Task: estimate the GGA-PBEsol result for Sc2Se2Te [Immm, no. 71].
Answer: reciprocal of the direction-averaged inverse hole effective mass 0.212 m₀, Hill-averaged shear modulus G_H 29.98 GPa, VRH-averaged elastic modulus E 73.65 GPa, Voigt-Reuss-Hill Poisson ratio ν_VRH 0.228 and longitudinal sound speed in the polycrystalline material 4.198 km s⁻¹

Q: What does HSE12 give for Pb4CGe3 [P-4m2]?
A: The compression modulus is 53 GPa.

Q: What does HSEsol give for Al2CuTi [P4/mmm, no. 123]?
A: The density of states N(E) averaged over approximately E_F ± 0.2 eV is 0.312 states/eV per atom and the mean Fermi velocity ⟨v_F⟩ is 6.716 10⁵ m/s.

Q: What does SCAN+rVV10 give for ordered Ge0.75Si0.25O2 [Cmmm, no. 65]?
A: The mean atomic volume is 8.9 Å3/atom.

Q: What does HSE06 give for MgNiO2 [Pmmm]?
A: The magnetic moment is 0.00 μB per atom.

Task: estimate the r²SCAN+D3(BJ) result for Se2Te [C2, no. 5] ([010] axis strained uniaxially by -0.8%).
Answer: mean atomic volume 28.9 Å3/atom

Q: What does HSE06 give for ordered Mg0.5Hg0.5Se [Cm, no. 8]?
A: The mean atomic volume is 27.8 Å3/atom.

Q: What does GGA-PBEsol give for IrPtNiSi3 [R3m]?
A: The mean atomic volume is 14.7 Å3/atom.

Q: What does r²SCAN give for Fr2K6SeTe3 [Fmm2, no. 42] (in the Fr2Rb6Te3Se lattice)?
A: The calculated band gap is 1.86 eV.

Task: estimate the GGA-PBEsol result for LuMoN3 [Ama2, no. 40].
Answer: aggregate shear-wave velocity V_S 2.940 km s⁻¹ and elastic Debye temperature θ_D 407.7 K

Experiment gives unstrained LaNbO4 (C2/c) a static permittivity of 19.3 (ceramic, at microwave frequency).
Task: estimate the GGA-PBEsol result for fergusonite lanthanum orthoniobate (+1.2% (001) biaxial strain).
Answer: total (electronic + ionic) dielectric constant 25.7

Q: What does GGA-PBEsol give for Cu2GeS3SeZn [Cm, no. 8]?
A: The mean atomic volume is 18.9 Å3/atom.

Task: estimate the SevenNet-0 (machine-learned potential) result for MoNbP3V [R3, no. 146] (-0.8% (0001) biaxial strain).
Answer: mean atomic volume 14.6 Å3/atom

Task: estimate the WC result for B4Pd3Pt5 [Cm, no. 8].
Answer: density of states N(E) averaged over approximately E_F ± 0.4 eV 0.273 states/eV per atom

Q: What does GAM give for Ta2Mo [P4/nmm]?
A: The compression modulus is 218 GPa.

Task: estimate the GGA-PBEsol result for Ga3AlBN5 [R3m].
Answer: formation energy per atom -0.68 eV per atom

Task: estimate the vdW-DF-C09 result for S4TiV [P2/m, no. 10] (in the HfVS4 lattice).
Answer: magnetic moment 0.17 μB per atom

Task: estimate the LDA result for Cs2PbSeSO8 [R3m] (remark: doubtful: it includes the strain energy of another functional's geometry).
Answer: formation energy per atom -1.71 eV per atom

Measurements on Ga2O3 (C2/m) find a volume of 10.44 Å³/atom (273 K, diffraction).
Q: What does optB88-vdW give for Rh2O3(II)-type gallium sesquioxide?
A: The mean atomic volume is 9.7 Å3/atom.

Q: What does BEEF-vdW give for Hf4Se7S [Cm]?
A: The mean atomic volume is 27.4 Å3/atom.

Task: estimate the vdW-DF3-opt1 result for Y6BiO12 [R-3].
Answer: density of states N(E) averaged over approximately E_F ± 0.4 eV 0.577 states/eV per atom

Task: estimate the HSE06 result for Ag2BaSe4Si [I-42m, no. 121].
Answer: formation energy per atom -0.93 eV per atom

Task: estimate the GGA-PBEsol result for Hf6N2O [P-31m] (at 5 GPa).
Answer: mean atomic volume 14.6 Å3/atom

Q: What does GGA-PBEsol give for LiBaSb [P-6m2]?
A: The m_e* is 0.14 m₀.

Q: What does GGA-PBEsol give for NTiZr3 [Pm-3m, no. 221]?
A: The compression modulus is 150 GPa.

Q: What does r²SCAN give for Ni2SnSb [R-3m] (remark: doubtful: it relaxed to a cell whose proportions differ from the given one's by over 8%)?
A: The mean atomic volume is 17.8 Å3/atom.

Task: estimate the HSE06 result for CdZn3Se2Te2 [Pm] (-1.2% biaxial strain in the (010) plane) (remark: without LO-TO splitting).
Answer: highest-frequency Γ mode without LO–TO splitting 213 cm⁻¹

Q: What does PET-OMAD-S (machine-learned potential) give for GaSe2Y3 [Immm, no. 71] (-1% (001) biaxial strain)?
A: The lowest ω_opt(Γ) (< 0 if imaginary) is 84.49 cm⁻¹.

Task: estimate the MS0 result for VSnS3Se [Pm].
Answer: calculated band gap 0.00 eV

Task: estimate the r²SCAN result for As2B5P2Sb [R3m, no. 160] (remark: without LO-TO splitting).
Answer: highest-frequency Γ mode without LO–TO splitting 794 cm⁻¹

Task: estimate the r²SCAN result for HfGe [Pnma].
Answer: mean atomic volume 18.2 Å3/atom

Q: What does r²SCAN give for AgAuZr2 [Cmmm, no. 65] (in the Zr2AuZn lattice) (remark: without LO-TO splitting)?
A: The highest-frequency Γ mode without LO–TO splitting is 228 cm⁻¹.